DFT results

orthorhombic TiO₂ (Pnma) / DFT (PBEsol) (remark: without LO-TO splitting) / top zone-centre optical mode 1006 1/cm; vs expt.: TiO2 (rutile, P42/mnm): highest zone-centre phonon = 826 cm⁻¹ (Raman-active B2g mode)
SnZrO3 (Pm-3m) / DFT-LDA / E_form -2.67 eV atom⁻¹
Ruddlesden-Popper Sr₂HfO₄ (I4/mmm), -1.6% equibiaxial strain in (100) / DFT (PBE) / calculated band-gap energy 3.65 eV
tetragonal Zr₃GeO₈ (P4̄m2) / DFT (PBE) / calculated band-gap energy 1.10 eV
rutile GeO2 (P42/mnm), +2.25% shear strain between [100] and [001] / GW (G₀W₀@PBEsol) / calculated direct band gap 3.679 eV; vs expt.: unstrained GeO2 (rutile, P42/mnm): band gap = 4.68 eV (10 K, optical absorption)
LiCuBr2, sheet, -1% uniaxial strain in its plane, at right angles to a shortest lattice vector / DFT (PBE) / calculated band-gap energy 2.32 eV
K2SnBr6 (P21/c), -1% biaxial strain in the (001) plane / DFT (PBEsol) / calculated direct band gap 1.708 eV
trigonal Sr₃HfTi₂O₉ (P3̄m1) / DFT (PBEsol) / relative permittivity ε_r (electronic contribution, averaged over directions) 5.574 / static refractive index n(0) averaged over directions 2.361 / optical birefringence (extraordinary minus ordinary) -0.008
ZrW2HfSi4 (Pm) / DFT (PBEsol) / volume 15.4 Å3/atom
tetragonal BaNi₂GeSi (I4mm) / WC / calculated band-gap energy 0.00 eV
ferroelectric NaNO₂, -2.4% equibiaxial strain in (100) / DFT (PBEsol) / unit-cell parameter a 3.642 angstrom / b-axis length 5.288 angstrom / c lattice constant 5.387 angstrom / theoretical density 2.209 g/cm³ / mean distance to the closest neighbouring atom 1.563 angstrom / shortest O–neighbor distance in the first coordination shell 1.266 angstrom; vs expt.: NaNO2 (Imm2): a = 3.502, b = 5.379, c = 5.521 Å (30 K, diffraction, on the paper's own axes); unstrained NaNO2 (Imm2): density = 2.144 g/cm³ (293 K)
cubic KLaHf₂O₆ (Fm3̄m), under 8 GPa / r2SCAN meta-GGA (remark: doubtful: it includes the strain energy of another functional's geometry) / enthalpy relative to the Amm2 phase 91.75 meV/atom